At the GFN1-xTB (tight binding) level, Ge$_{7}$Si$_{5}$ in C2 shows a Hill shear modulus of 38.57 GPa, a polycrystalline Young's modulus (Hill) of 98.78 GPa, a Poisson's ratio (Voigt–Reuss–Hill average) of 0.280 and a Vickers hardness (empirical model) of 5.825 GPa.
At the DFT (LDA) level, CoB in Pnma (remark: doubtful) shows an electronic DOS in a window of about ±0.2 eV centered on the Fermi energy of 0.166 states/eV per atom.
According to PET-OMat-S (machine-learned potential), the (11-20) facet of PbSi$_{2}$Ge$_{3}$ in P3m1 (thickness t = 6.2 Å) has a surface energy γ of 0.57 J m-2.
According to PET-OMAD-S (machine-learned potential), the (11-20) surface of wurtzite CdTe in P63mc (7.0 Å film) has a surface energy γ of 0.24 J m-2.
According to DFT (PBEsol), antifluorite Mg$_{2}$Pb has an atomic volume of 26.9 Å³ per atom. In the lab, Mg2Pb (Fm-3m) shows a volume of 26.38 Å³/atom (293 K, diffraction).
At the DFT (PBE) level, the (110) facet of Au-In-Sn compound AuInSn$_{2}$ in P4/mmm (thickness t = 9.7 Å) (remark: doubtful) shows an electronic DOS in a window of about ±0.2 eV centered on the Fermi energy of 0.445 states/eV per atom.
At the r2SCAN+rVV10 level, the (110) surface of LiCdPtSn in F-43m (9.2 Å film) (remark: doubtful: it includes the strain energy of another functional's geometry) shows a surface energy γ of 0.93 J m-2.
According to DFT (PBEsol), costibite CoSbS has a unit-cell parameter a of 3.583 Å, a lattice constant b of 4.787 Å, a c lattice constant of 5.755 Å, a ρ of 7.158 g/cm^3, an average nearest-neighbor distance ⟨d$_{NN}$⟩ of 2.316 Å and a minimum interatomic distance of 2.246 Å. When CoSbS (Pmn21) is measured, a = 3.608, b = 4.873, c = 5.852 Å (diffraction, on the paper's own axes) and the density is 6.87 g/cm³ (marcasite type, 298 K, ordered, mineral costibite, X-ray density).
According to revPBE, Fe$_{2}$P (iron phosphide) in P-62m has a magnetic moment per atom of 0.99 μB per atom. When Fe2P (P-62m) is measured, the saturation moment per atom is 0.98 μB (hexagonal).
According to DFT (PBEsol), the (111) facet of Mg$_{3}$P$_{2}$ (magnesium phosphide) in Pn-3m (thickness t = 3.5 Å) has an electron affinity of 3.03 eV.
According to DFT (PBEsol), a neutral native As interstitial in ordered In$_{0.5}$Ga$_{0.5}$As in Pm (cell size N$_{atoms}$ = 32) has a largest host-atom relaxation distance of 1.419 Å.
At the hybrid DFT (HSE06) level, a neutral O interstitial defect in TiSn$_{2}$S$_{3}$Se$_{3}$ in P3m1 (cell size N$_{atoms}$ = 36) (remark: doubtful: the cells may differ in a second way, such as a distortion that only some of them made, so their differences needn't come from the stated change) shows a theoretical widest band gap in the vicinity of the Fermi level of 1.038 eV and a theoretical ε(lowest unoccupied) − ε(highest occupied) of 1.038 eV.
According to DFT (PBE), the (111) facet of Pd-Al compound PdAl$_{2}$ in Fm-3m (thickness t = 17.2 Å) has a surface energy γ of 1.08 J m-2.
At the hybrid DFT (HSE06) level, monoclinic Ag$_{3}$VO$_{4}$ shows a theoretical band-gap energy of 1.97 eV.
At the DFT (PBEsol) level, the (110) facet of SiO$_{2}$ in C222$_{1}$ (thickness t = 13.2 Å) shows a theoretical band-gap energy of 1.79 eV. In experiments on bulk SiO2 (quartz, P3121), the band gap is 9.0 eV (approximate).
At the DFT (PBE) level, Cd replacing Al in Ni-Al compound NiAl in R-3m (sublattice concentration 1/16) shows a unit-cell parameter a of 2.751 Å, a c lattice constant of 11.75 Å, an average nearest-neighbor distance at the 12-coordinate dopant site of 2.703 Å and a ΔV$_{atom}$/V$_{atom}$ of 1.764 %.
According to DFT (PBE), ordered In$_{0.5}$Ga$_{0.5}$P$_{0.5}$As$_{0.5}$ in R3m has a unit-cell parameter a of 4.139 Å and a c lattice constant of 20.27 Å.
According to DFT (PBE), ScAlO$_{3}$ (scandium aluminum oxide) in R3c has a lowest zone-center optical phonon frequency (negative if imaginary) of 230.3 1/cm, an average ε$_{∞}$ of 4.197, a long-wavelength index of refraction (isotropic average) of 2.049 and a birefringence n$_{∥}$ − n$_{⊥}$ relative to the optic axis of -0.061.
At the DFT (PBE) level, the (100) facet of TaNbN (tantalum niobium nitride) in P4/nmm (thickness t = 4.7 Å) shows an average nearest-neighbor distance ⟨d$_{NN}$⟩ of 2.079 Å, a slab thickness d between the centres of the outermost atoms of 3.201 Å and a minimum interatomic distance of 2.008 Å.
At the DFT (LDA) level, the Mg-Cd compound Mg$_{3}$Cd$_{4}$ in C2/m shows an atomic volume of 20.1 Å³ per atom.
At the MS2 level, KMg$_{2}$Zn$_{2}$AsO$_{3}$ in Amm2 (remark: doubtful: it includes the strain energy of another functional's geometry) shows a ΔH$_{f}$ of -1.32 eV per atom.
At the rVV10 level, a two-dimensional crystal of SnZnSSe in R3m (layer count 1) (remark: doubtful) shows an E$_{vac}$ − E$_{VBM}$ of 5.77 eV.
According to DFT (PBE), a (111)-oriented film of Nb-Zn compound NbZn$_{3}$ (thickness t ≈ 9 Å) has a work function of 4.18 eV.
At the revPBE level, the (001) facet of GeSiN$_{2}$O in P2$_{1}$ (thickness t = 14.4 Å) (remark: doubtful: it includes the strain energy of another functional's geometry) shows a surface energy γ of 1.38 J m-2.
At the SevenNet-0 (machine-learned potential) level, orthorhombic BaGeO$_{3}$ shows an atomic volume of 17.8 Å³ per atom.
According to DFT (PBE), the (11-20) facet of Si$_{2}$CGe in P3m1 (thickness t = 6.8 Å) has an E$_{vac}$ − E$_{VBM}$ of 4.44 eV.
At the DFT (PBE) level, hexagonal Mg$_{2}$Ni (remark: doubtful: it includes the strain energy of another functional's geometry) shows a ΔH$_{f}$ of -0.08 eV per atom. In experiments on Mg2Ni (P6222), the formation enthalpy is -51.9 kJ/mol.
According to vdW-DF-cx, the (010) facet of AlTaN$_{2}$O in Cc (thickness t = 12.2 Å) has an electron affinity of 3.58 eV.
At the DFT (PBEsol) level, a neutral vacant Si site (site 1 of 4) in Ge$_{11}$Si$_{4}$C in Pm (32-atom cell, μ$_{i}$ = μ$_{i}$(pure element)) (remark: doubtful: it includes the strain energy of another functional's geometry) shows a formation energy of 1.94 eV.
At the rev-vdW-DF2 level, HfVTe$_{4}$ (hafnium vanadium telluride) in P2/m shows an electronic DOS in a window of about ±0.4 eV centered on the Fermi energy of 0.591 states/eV per atom, an electron spin polarization in an energy window around E$_{F}$ of 52.54 % and a maximum site-projected spin moment of 1.460 Bohr magnetons.
According to revPBE, the (001) surface of VO2(B) in C2/m (18.5 Å film) has a work function of 4.49 eV. Experiment gives VO2 (P21/c) a work function of 4.81 eV.
According to DFT (PBEsol), Ta replacing Ca in CaMgSi (calcium magnesium silicide) in Pnma (sublattice concentration 1/8) (remark: doubtful: the moment doesn't fit the electron count, so bands are partly filled on this k-mesh) has a net spin magnetization integrated over the cell of 0.856 Bohr magnetons and a maximum site-projected spin moment of 0.273 Bohr magnetons.